Simulation summary

1. W2TiMoSi4 [Pm, #6]: LDA near-Fermi-level density of states (DOS, window half-width ≈ 0.2 eV) 0.528 states/eV per atom
2. YScSb [P4/nmm, #129]: rSCAN near-Fermi-level density of states (DOS, window half-width ≈ 0.4 eV) 0.777 states/eV per atom
3. Ca2HfZrP4 [P2/m, #10]: vdW-DF2 heat of formation -1.4 eV per atom
4. SrLaAuSTe2 [Cmcm, #63], under biaxial strain of +1.6% in the (001) plane: r2SCAN unit-cell parameter a 4.486 Å, b-axis length 14.89 Å, lattice parameter c 10.81 Å, mass density 6.536 g cm⁻³, average nearest-neighbor distance ⟨dNN⟩ 2.824 Å, shortest bond length from Au to its first coordination sphere 2.678 Å
5. Hf2TiSe3S3 [P1, #1], at a pressure of 1.5 GPa: r2SCAN+D3(BJ) calculated band-gap energy 0.4 eV
6. BaMg2Cu2 [I4/mmm], -1.5% uniaxial strain along [001]: PBEsol near-Fermi-level density of states (DOS, window half-width ≈ 0.2 eV) 0.580 states/eV per atom, uniaxial stress σ (positive in tension) -0.469 GPa
7. CuAl2-type Ta2Ni: vdW-DF (remark: without LO-TO splitting) highest optical phonon frequency at Γ 320 cm^-1
8. Rb3Cr3TeS5 [Cm, #8]: r2SCAN heat of formation -1.1 eV per atom
9. AlB2-type ZrB2: r2SCAN mean atomic volume 10 Å³ per atom; vs lab value: volume = 10.18 Å³/atom (diffraction)
10. α-V2O5 [Pmmn, #59], under biaxial strain of +1.5% in the (100) plane: r2SCAN+D3(BJ) strain energy 2.149 meV atom⁻¹, ⟨σ∥⟩ (tension positive) 1.749 GPa
11. Ti3GaN [P4/mbm]: PBEsol mean atomic volume 13 Å³ per atom
12. Cr2IrAu5 [I4/mmm, #139]: LDA near-Fermi-level density of states (DOS, window half-width ≈ 0.4 eV) 0.709 states/eV per atom, spin polarisation near the Fermi level 64.73 %, maximum local spin moment 3.373 μ_B
13. Ti4MoCo3 [P4/mmm]: rVV10 heat of formation -0.3 eV per atom
14. Al3NAs2 [I-4m2, #119], at a pressure of 12 GPa: WC mean atomic volume 16 Å³ per atom
15. ScLa [P-3m1, #164]: WC near-Fermi-level density of states (DOS, window half-width ≈ 0.2 eV) 1.689 states/eV per atom, average electron speed at the Fermi level 1.921 10⁵ m/s
16. antifluorite Rh2As: r2SCAN mean atomic volume 15 Å³ per atom
17. HfNb2 [Cmmm, #65]: PET-MAD-S 1.6 (machine-learned potential) lowest q = 0 optical phonon frequency ν_opt (minus sign if imaginary) 53.78 cm^-1
18. K2BaSrI6 [R3, #146], under biaxial strain of -1.5% in the (0001) plane: PBEsol mean atomic volume 48 Å³ per atom
19. sphalerite (ZnS), under biaxial strain of -1% in the (111) plane: PBEsol mean atomic volume 19 Å³ per atom; vs lab value: unstrained ZnS (F-43m): volume = 20.51 Å³/atom (diffraction)
20. Ba2Te2SeS [P1, #1]: PBEsol calculated smallest direct gap 0.451 eV
21. Co3Cu [I4/mmm, #139]: r2SCAN+SOC net magnetic moment μ 1.4 μB/atom
22. Cu2GaAlSe3S [P1, #1]: HSE06 calculated band-gap energy 2.0 eV
23. BeLi2Br4 [I-42m, #121]: TM mean atomic volume 25 Å³ per atom
24. half-Heusler YPtSb, -1.5% axial strain in the [111] direction: PET-OMAD-S (machine-learned potential) mean atomic volume 23 Å³ per atom; vs lab value: unstrained YPtSb (F-43m): volume = 23.05 Å³/atom (diffraction)